{"compound": "chalcopyrite CuInSe2", "space_group": "I-42d", "method": "rVV10", "bulk modulus B [GPa]": 54, "experiment": "bulk modulus 62 GPa (chalcopyrite)"}
{"compound": "CaTiSiO5", "space_group": "C2/c", "method": "r2SCANh", "bulk modulus B [GPa]": 140, "experiment": "bulk modulus 131.4 GPa (titanite structure, A2/a, isothermal, high-pressure phase, fit to data above 3.6 GPa, K' fixed at 4, high-pressure X-ray diffraction)"}
{"compound": "C15 CaAl2", "space_group": "Fd-3m", "method": "r2SCAN+D4", "bulk modulus B [GPa]": 62, "experiment": "bulk modulus 47 GPa"}
{"compound": "O3-CoLiO2", "method": "PET-MAD, Reuss's bound at 300 K, on a structure that the potential relaxed and DFT didn't", "bulk modulus B [GPa]": 139, "experiment": "bulk modulus 149 GPa (powder, high-pressure X-ray diffraction)"}
{"compound": "spodumene (AlLiSi2O6)", "method": "PBE", "bulk modulus B [GPa]": 130, "experiment": "bulk modulus 145 GPa (resonant ultrasound spectroscopy)"}
{"compound": "Al", "method": "BEEF-vdW", "bulk modulus B [GPa]": 83, "experiment": "bulk modulus 75.5 GPa (99.996% purity)"}
{"compound": "pseudobrookite Ti2MgO5", "method": "RPBE", "bulk modulus B [GPa]": 149, "experiment": "bulk modulus 167 GPa (single crystal, high-pressure single-crystal X-ray diffraction to 8 GPa)"}
{"compound": "NbSe3", "space_group": "P21/m", "method": "PBE+D3", "bulk modulus B [GPa]": 51}